DFT results

rhombohedral TaNbCo₃Cu [R3m, no. 160] by DFT-HSE06 -> cell volume per atom 13 Å³ per atom
rhombohedral CdGa₄Sb₄Se [R3m, no. 160] by PET-OMAD-S (machine-learned potential) -> cell volume per atom 28 Å³ per atom
SrIn2O4 [Pnma], +1.6% biaxial strain in the (001) plane, other dimensions held by DFT-r2SCAN -> static ε_r 15; vs measured: unstrained SrIn2O4 (Pnma): static permittivity 11.2 (polycrystal, infrared reflectivity)
Cu2ZnSiS2Te2 [Fmm2] by DFT-PBEsol -> ΔH_f -0.3 eV atom⁻¹
orthorhombic ordered Sn₀.₅Ge₀.₅ [Pmna, no. 53], uniaxial strain ε = +2% along [010] by r²SCAN+D3(BJ) -> cell volume per atom 29 Å³ per atom
LuAuOS [Cmme] by r²SCAN+D3(BJ) -> calculated direct band gap 0.507 eV
monoclinic Nb₃SeTe₈ [C2/m, no. 12] by rVV10 (remark: without LO-TO splitting) -> highest Γ-point phonon frequency 223 1/cm
Nb3WSn2 [Amm2] by DFT-PBEsol -> Debye temperature from elastic wave velocities 361.1 K
LaHCl2 [R3m] by M08-SO -> calculated bandgap 8.0 eV
rhombohedral GaAl₆P₄As₃ [R3m, no. 160], +2% biaxial strain parallel to (112̄0), zero out-of-plane strain by DFT-r2SCAN (remark: without LO-TO splitting) -> highest Γ-point phonon frequency 450 1/cm
orthorhombic CN [Pnnm, no. 58], uniaxial strain ε = +0.5% along [010] by B3LYP -> lowest optical-branch frequency at the BZ center (negative for an imaginary mode) 290.3 1/cm
tetragonal Sc₃TiIn₄ [I4/mmm, no. 139] by DFT-HSE06 -> cell volume per atom 22 Å³ per atom
trigonal HfPt₂Se₄Te₂ [P3̄m1, no. 164], using the TiPt₂Se₄Te₂ cell parameters by LDA (VWN) (remark: doubtful) -> density of electronic states g(E) within roughly 0.2 eV on either side of the Fermi level 0.294 states/eV per atom
trigonal CrFe₂Ir₉ [P3̄m1, no. 164] by DFT (LDA) -> net spin moment 0.4 μB per atom
trigonal In₄B₂As₃Sb₃ [P3m1, no. 156] by PET-MAD-S 1.6 (machine-learned potential) -> cell volume per atom 26 Å³ per atom
monoclinic ordered Sc₀.₆Ga₀.₄N [C2/m, no. 12] by DFT-r2SCAN -> hole eff. mass (directional harmonic avg.) 0.515 m₀